Simulation summary

rhombohedral GaScN2 (space group R-3m) was studied in HSE03, where its calculated direct band gap equals 4.005 eV. Within PBEsol, tetragonal AlGaN2 (space group P4/mmm) ([110] axis strained uniaxially by +1.5%) is found to have a vt (polycrystal) of 5.561 km/s and a Debye temperature from elastic wave velocities of 880.7 K. Within PBE, alpha-NiS (at 15 GPa) is found to have a bulk resistivity × MFP, basal plane of 14.63 10⁻¹⁶ Ω m² and a ρ0 × λ (∥ c) of 7.392 10⁻¹⁶ Ω m². Within SevenNet-l3i5+D3(BJ) (machine-learned potential), rhombohedral LiN3 (space group R-3m) (remark: doubtful: the cell is unstable against strain in DFT) is found to have an elastic tensor component C11 of 48.78 GPa, an elastic tensor component C12 of 10.43 GPa, an elastic tensor component C13 of 30.91 GPa, an elastic tensor component C33 of 167.9 GPa and an elastic tensor component C44 of -8.06 GPa. trigonal WMoCAl (space group P3m1) was studied in PBEsol, where its Debye temperature from elastic wave velocities equals 483.7 K. cassiterite (SnO2) (ε_biax = -1% in the (001) plane) was studied in rigid-ion Morse (force field), where its E(ε) − E(0) equals 3.069 meV per atom and its mean in-plane stress σ∥ (positive = tensile) equals -4.191 GPa. cubic BAs (space group F-43m) (+2.4% biaxial strain in the (001) plane, other dimensions held) was studied in LDA, where its calculated direct band gap equals 2.952 eV. As measured, unstrained BAs (F-43m) has a smallest direct gap of 4.12 eV (298 K, ellipsometry). B2 HfRu (space group Pm-3m) was studied in r2SCAN, where its average DOS within approximately ±0.2 eV of the Fermi level equals 0.176 states/eV per atom. Within PBEsol, hexagonal Na3P (space group P63/mmc) (+1% biaxial strain in the (0001) plane) is found to have a lowest zone-center optical phonon frequency (negative if imaginary) of 89.05 cm^-1. Within PET-OMAD-S (machine-learned potential), hexagonal Ga2Y (space group P6/mmm) (ε_biax = -1.5% in the (11-20) plane) (remark: without LO-TO splitting) is found to have a highest-frequency Γ mode without LO–TO splitting of 283 cm^-1. trigonal AlBN2 (space group P3m1) was studied in GLLB-SC, where its hole eff. mass (directional harmonic avg.) equals 0.831 m_0. zinc blende AlP was studied in MACE-MPA-0 (machine-learned potential), where its volume equals 20.7 A^3/atom. rhombohedral AgHF2 (space group R-3m) was studied in PBE, where its volume equals 15.0 A^3/atom. Within MACE-MPA-0 (machine-learned potential), tetragonal CaSi2 (space group I4/mmm) is found to have a volume of 24.0 A^3/atom. Measurements on CaSi2 (P-3m1) find a volume of 22.25 Å³/atom (diffraction). CdTe was studied in PET-OMat-S (machine-learned potential), where its volume equals 36.4 A^3/atom. Experimentally, it has a volume of 34.01 Å³/atom (diffraction). zinc-blende GaP (space group F-43m) (-1% biaxial strain in the (001) plane) was studied in r2SCAN, where its volume equals 20.0 A^3/atom. As measured, unstrained GaP (F-43m) has a volume of 20.24 Å³/atom (diffraction). tetragonal SnGeO4 (space group I41md) was studied in PBEsol, where its bulk modulus equals 200 GPa. Within PBEsol, tetragonal TaHfCN (space group P4/mmm) is found to have a bulk resistivity × MFP, basal plane of 7.739 10⁻¹⁶ Ω m² and a ρ0 × λ (∥ c) of 6.889 10⁻¹⁶ Ω m². Within rSCAN, trigonal ZnCdS2 (space group P3m1) is found to have a volume of 22.2 A^3/atom. Be2TeSe (space group P-4m2) was studied in PBEsol, where its volume equals 19.5 A^3/atom. T2-Al2MgC2 (space group P-3m1) ([11-20] axis strained uniaxially by -1%) was studied in PBEsol, where its volume equals 11.3 A^3/atom. Experiment gives unstrained Al2MgC2 (P-3m1) a volume of 11.49 Å³/atom (298 K, diffraction). Within HSE06@PBE, rhombohedral CaMgO2 (space group R-3m) is found to have a calculated energy gap of 6.20 eV. BN (space group F-43m) (-3% biaxial strain in the (110) plane) was studied in PET-MAD-S 1.6 (machine-learned potential), where its lattice thermal conductivity at 300 K, averaged over x, y and z equals 1049 W m-1 K-1 and its directionally averaged lattice thermal conductivity at 300 K without isotope scattering equals 2034 W m-1 K-1. In experiments on unstrained BN (cubic, F-43m), the thermal conductivity is 6 W/(cm K) (polycrystal). rock salt BaTe was studied in GW (G0W0 from PBE), where its calculated energy gap equals 2.48 eV.